First-principles data

Compound & Symmetry & System & experiment & Method & Remark & Result \\
\hline
Ag & - & +2% axial strain in the [001] direction & - & GGA-PBEsol & - & DOS near E_F (about ±0.2 eV) 0.262 states/eV per atom; average Fermi velocity 14.20 10⁵ m/s; ΔE vs. the undeformed cell 0.393 meV/atom; uniaxial normal stress (compression negative) 1.064 GPa \\
Sn3PbSr2O9 & P4/mmm, tetragonal & at 4 GPa & - & HSE & - & calculated minimum direct band gap 3.772 eV \\
rock-salt RbF & - & - & - & GGA-PBE & - & structural energy difference relative to the Pm-3m form -99.45 meV/atom \\
VWSi2 & Pmm2, orthorhombic & under biaxial strain of +3.6% in the (010) plane & - & GGA-PBE & - & maximum distance from V to its first-shell neighbors 2.498 Å; perpendicular strain ε_⊥ along the (010) normal -3.798 % \\
Sn4Pt3PdTi4 & P-43m, cubic & - & - & GGA-PBEsol & doubtful & orientationally averaged electronic relative permittivity ε_r,∞ 20.72; zero-frequency electronic refractive index (directional average) 4.552 \\
γ-Nb4N3 & - & - & - & SevenNet-0 (machine-learned potential) & - & enthalpy of formation -0.94 eV per atom \\
rock-salt LaS & Fm-3m & +2% biaxial strain in the (001) plane & - & PET-OMat-S (machine-learned potential) & - & lowest optical phonon frequency at Γ (imaginary shown as negative) 225.2 cm^-1 \\
SnSi2Ge3 & Imm2, orthorhombic & - & - & GFN1-xTB (tight binding) & - & lowest optical phonon frequency at Γ (imaginary shown as negative) 52.41 cm^-1 \\
MoN & P6_3/mmc, hexagonal & - & MoN (P63mc): volume = 10.01 Å³/atom (diffraction) & GGA-PBEsol & - & V/N 9.8 Å3/atom \\
ZnKF3 fluoroperovskite & - & -1.6% axial strain in the [001] direction & ZnKF3 (Pm-3m): highest zone-centre phonon = 408 cm⁻¹ (at room temperature, by infrared reflectivity, on a single crystal) & r²SCAN & without LO-TO splitting & highest-frequency Γ mode without LO–TO splitting 469 cm^-1 \\
Cu2Na & Fd-3m, cubic & constrained to the NaAg2 lattice & - & MACE-MPA-0 (machine-learned potential) & - & lowest optical phonon frequency at Γ (imaginary shown as negative) -32.29 cm^-1 \\
CdMgPI & P3m1, trigonal & under biaxial strain of -0.5% in the (0001) plane & - & DFT-LDA & - & calculated energy band gap 0.33 eV \\
As3Se2S & P-3m1, trigonal & - & - & PET-MAD-S 1.6 (machine-learned potential) & - & lowest optical phonon frequency at Γ (imaginary shown as negative) 67.84 cm^-1 \\
SnZnO2 & P4mm, tetragonal & - & - & MACE-MPA-0+D3(BJ) (machine-learned potential) & doubtful: it relaxed to a cell whose proportions differ from the given one's by over 8% & V/N 16.5 Å3/atom \\
ordered Sn0.5Ge0.5 & Imm2, orthorhombic & under biaxial strain of +2.4% in the (100) plane & - & GGA-PBEsol & - & DOS near E_F (about ±0.2 eV) 0.122 states/eV per atom; ΔE vs. the undeformed cell 8.246 meV/atom; mean in-plane stress σ_∥ (positive = tensile) 1.983 GPa \\
ZrGe2N4 & R3m, rhombohedral & [0001] axis strained by +3%, remaining dimensions unchanged & - & GGA-PBEsol & - & calculated energy band gap 0.70 eV \\